{"compound": "ZnInGaO₄ (IGZO)", "space_group": "R3m", "method": "r2SCAN+rVV10", "V/N [Å³/atom]": 11.6}
{"compound": "BeMoHfSi", "space_group": "Amm2", "method": "DFT (LDA)", "V/N [Å³/atom]": 13.7}
{"compound": "InLiGe₂Se₄", "space_group": "C2/m", "method": "r2SCAN+rVV10", "V/N [Å³/atom]": 22.1}
{"compound": "SnAg₂BaGe", "space_group": "I4mm", "method": "DFT (LDA)", "V/N [Å³/atom]": 23.2}
{"compound": "Na₃SbS₃ (sodium thioantimonate(III))", "space_group": "R3m", "method": "DFT (r2SCAN)", "V/N [Å³/atom]": 26.1}
{"compound": "Rh₂MgLu", "space_group": "Fm3̄m", "method": "r2SCAN+rVV10", "V/N [Å³/atom]": 16.5}
{"compound": "KSb4F13", "space_group": "I4/m", "lab value": "volume 16.42 Å³/atom (diffraction)", "method": "HSE06+D3", "V/N [Å³/atom]": 15.8}
{"compound": "half-Heusler MgNaP", "space_group": "F4̄3m", "method": "r2SCAN+rVV10", "V/N [Å³/atom]": 20.9}
{"compound": "RuY", "space_group": "Pm3̄m", "method": "DFT (r2SCAN)", "V/N [Å³/atom]": 19.5}
{"compound": "K2Ca(SO4)2", "space_group": "R-3m", "method": "DFT (r2SCAN)", "V/N [Å³/atom]": 13.2}
{"compound": "Ca2Co2AlC", "space_group": "Immm", "method": "DFT (r2SCAN)", "V/N [Å³/atom]": 17.8}
{"compound": "AlK₄Ge", "space_group": "P4/nmm", "method": "DFT (r2SCAN)", "V/N [Å³/atom]": 50.9}
{"compound": "RuNbAs", "space_group": "P6̄2m", "method": "DFT (r2SCAN)", "V/N [Å³/atom]": 15.4}
{"compound": "MgHfF6", "space_group": "R-3", "method": "DFT (r2SCAN)", "V/N [Å³/atom]": 15.0}
{"compound": "AgNO₃·H₂O", "space_group": "C2", "method": "r2SCAN+D4", "V/N [Å³/atom]": 11.2}
{"compound": "cuprite (dicopper oxide)", "lab value": "volume 12.97 Å³/atom (diffraction)", "method": "r2SCAN+rVV10", "V/N [Å³/atom]": 12.6}
{"compound": "Sn₂PbRh₃", "space_group": "P6/mmm", "method": "DFT (r2SCAN)", "V/N [Å³/atom]": 19.9}
{"compound": "K4P2S6", "space_group": "C2/m", "method": "DFT (r2SCAN)", "V/N [Å³/atom]": 31.3}
{"compound": "SnRhGdH₂", "space_group": "P6₃/mmc", "method": "DFT (r2SCAN)", "V/N [Å³/atom]": 14.6}
{"compound": "Sn₂In₂YbSr", "space_group": "P6̄m2", "method": "DFT (PBE)", "V/N [Å³/atom]": 31.0}
{"compound": "CdZn(SeCN)₄ (zinc cadmium selenocyanate)", "space_group": "I4̄", "lab value": "volume 21.24 Å³/atom (291 K, diffraction)", "method": "DFT (r2SCAN)", "V/N [Å³/atom]": 22.1}
{"compound": "PbO", "space_group": "Pnma", "lab value": "PbO (P4/nmm): volume 19.83 Å³/atom (295 K, diffraction)", "method": "r2SCAN+rVV10", "V/N [Å³/atom]": 18.8}
{"compound": "LaZnAl", "space_group": "Imma", "method": "r2SCAN+rVV10", "V/N [Å³/atom]": 21.3}
{"compound": "RhTe2", "space_group": "C2/m", "lab value": "RhTe2 (Pa-3): volume 22.27 Å³/atom (diffraction)", "method": "DFT (r2SCAN)", "V/N [Å³/atom]": 24.1}
{"compound": "Mo₂TlS₄", "space_group": "P3̄m1", "method": "DFT (r2SCAN)", "V/N [Å³/atom]": 20.2}
{"compound": "NbK₂SbO₆", "space_group": "I4/mmm", "method": "DFT (r2SCAN)", "V/N [Å³/atom]": 12.6}
{"compound": "Sc3Cd3CN", "space_group": "P3m1", "method": "r2SCAN+rVV10", "V/N [Å³/atom]": 17.1}
{"compound": "XeICl", "space_group": "P2₁/c", "method": "r2SCAN+rVV10", "V/N [Å³/atom]": 44.1}
{"compound": "CsVF6", "space_group": "R-3", "method": "DFT (r2SCAN)", "V/N [Å³/atom]": 17.0}
{"compound": "RhCa₂RbH₈", "space_group": "P3̄m1", "method": "DFT (r2SCAN)", "V/N [Å³/atom]": 16.0}
{"compound": "ThCl (thorium monochloride)", "space_group": "R3̄m", "method": "DFT (r2SCAN)", "V/N [Å³/atom]": 32.6}
{"compound": "AuLiAs₂I₈", "space_group": "P1̄", "method": "DFT (r2SCAN)", "V/N [Å³/atom]": 38.4}